| compound | symmetry | system | method | remark | result | lab value |
|---|---|---|---|---|---|---|
| HfO2 | P42/nmc | - | MACE-MPA-0 (machine-learned potential) | - | formation energy -3.69 eV/atom | HfO2 (phase not stated): formation enthalpy -1118 kJ/mol (298 K) |
| Ru2CuAl6 | C2/m, no. 12 | - | WC+SOC | - | density of states within about 0.2 eV of the Fermi energy 0.211 states/eV per atom | - |
| InGaNAs | P3m1 | - | PBE | - | θD^el 238.7 K | - |
| LiNb2O5 | Cmmm, no. 65 | - | optB88-vdW | - | density of states within about 0.2 eV of the Fermi energy 0.207 states/eV per atom | - |
| LaScO3 | P3m1 | - | SevenNet-0+D3(BJ) (machine-learned potential) | without LO-TO splitting | maximum zone-center phonon frequency (no LO-TO splitting) 588 cm⁻¹ | - |
| CdZn3Se2Te2 | Pm, no. 6 | - | r2SCAN+D4 | - | electron band mass 0.11 m0 | - |
| PtCo3Si4 | Amm2, no. 38 | +1.5% (010) biaxial strain, out-of-plane dimension fixed | PBEsol | - | density of states within about 0.2 eV of the Fermi energy 0.591 states/eV per atom; spin polarization near the Fermi level -27.05 %; maximum local spin moment 0.455 μB; ⟨σ∥⟩ (tension positive) 6.905 GPa | - |
| lithium tantalate | C2/c, no. 15 | -1% biaxial strain parallel to (100) | PBE | - | E_strained − E_unstrained 1.135 meV/atom; ⟨σ∥⟩ (tension positive) -1.192 GPa | - |
| ZnCd2Hg3S3Te3 | Cm, no. 8 | -0.5% biaxial strain parallel to (001) | PBEsol | - | E_strained − E_unstrained 0.359 meV/atom; ⟨σ∥⟩ (tension positive) -0.422 GPa | - |
| bcc lithium | - | - | PBE | - | lattice parameter a 3.438 angstrom; density 0.567 g cm⁻³; average nearest-neighbor distance 2.977 angstrom | a = 3.5 Å (bcc, 298 K), density 0.542 g/cm³ (300 K) |
| CsPt2Se3 | R-3m, no. 166 | - | PBEsol | - | average volume per atom 28.0 Å³/atom | - |
| PtPdS4 | - | 2D form, under an in-plane biaxial strain of -1.5% | PBE0@PBE | - | computed direct gap Eg,dir 2.779 eV | - |
| Ti2SiGe | Pmmm | +3% biaxial strain in the (001) plane | PBEsol | doubtful | E_strained − E_unstrained 15.83 meV/atom | - |
| NiCuSnBi | Pmm2, no. 25 | - | PBE | - | density of states within about 0.2 eV of the Fermi energy 0.524 states/eV per atom | - |
| CdMnTe2 | Cm, no. 8 | uniaxially strained by -0.75% along [010] | PET-OMat-S (machine-learned potential) | - | average volume per atom 34.0 Å³/atom | - |
| La2YAlO6 | R-3, no. 148 | - | LDA | - | density 6.478 g cm⁻³; average nearest-neighbor distance 2.028 angstrom; lattice parameter a 5.697 angstrom; c 13.40 angstrom; ⟨d⟩ from the Y site to its 6 NNs 2.190 angstrom | - |
| Ba2SrTi3O9 | Pm, no. 6 | -2.4% biaxial strain parallel to (001) | r2SCAN | - | maximum first-shell bond length around barium 2.980 angstrom; strain perpendicular to the (001) plane 3.736 % | - |
| β-magnesium pyrophosphate | C2/m, no. 12 | - | LAK | - | formation energy -2.85 eV/atom | - |
| ordered Si0.5Sn0.5 | P3m1, no. 156 | - | r2SCAN+rVV10 | - | average volume per atom 26.9 Å³/atom | - |
| CoCuAl5 | Cm, no. 8 | +1% biaxial strain parallel to (010) | SCAN | - | density of states within about 0.2 eV of the Fermi energy 0.416 states/eV per atom | - |
| SnYSbS4 | I-4m2, no. 119 | - | PET-MAD-S 1.6 (machine-learned potential) | - | minimum optical phonon frequency ω_min at the Γ point (imaginary modes negative) -193.2 cm⁻¹ | - |
| Cd4ZnS3Te2 | I4mm | - | LDA | - | formation energy -0.37 eV/atom | - |
| W3Mn3Pt2 | P-6m2, no. 187 | +1.5% biaxial strain parallel to (11-20) | PBE | - | average volume per atom 14.4 Å³/atom | - |
| ordered Hf0.25Zr0.75C | C2/m, no. 12 | -1.5% biaxial strain parallel to (010) | PBE | - | maximum first-shell bond length around zirconium 2.349 angstrom; strain perpendicular to the (010) plane 0.817 % | - |
| AlB5N4P2 | P3m1, no. 156 | - | HSE06 | - | computed VBM–CBM gap 1.52 eV | - |
| 4H-germanium | - | - | LDA | without LO-TO splitting | maximum zone-center phonon frequency (no LO-TO splitting) 293 cm⁻¹ | Ge (diamond, Fd-3m): highest zone-centre phonon 300.6 cm⁻¹ (Raman) |
| MgZnSn2O6 | R3, no. 146 | keeping the CdZnSn2O6 lattice | PBE | doubtful | hole effective mass (harmonic mean over directions) 3.088 m0 | - |
| InSbTe3 | - | 2D form, -2% uniaxial strain along the shortest lattice vector | PBEsol | doubtful: the cells may differ in a second way, such as a distortion that only some of them made, so their differences needn't come from the stated change | electron affinity 4.42 eV | - |
| alpha-CsPbI3 | Pm-3m | - | PET-OMat-S (machine-learned potential) | - | average volume per atom 52.3 Å³/atom | CsPbI3 (Pnma): volume 47.46 Å³/atom (295 K, diffraction) |
| HfSnS4 | P-4m2 | - | PBEsol | - | density 5.658 g cm⁻³; average nearest-neighbor distance 2.497 angstrom; lattice parameter a 4.323 angstrom; c 6.682 angstrom; ⟨d⟩ from the Sn site to its 4 NNs 2.537 angstrom | - |
| SrNi2O4 | Pnma, no. 62 | - | PBE+U | - | maximum local spin moment 1.510 μB | - |
| WCrO6 | P4/mmm, no. 123 | - | PBEsol | - | formation energy -1.70 eV/atom | - |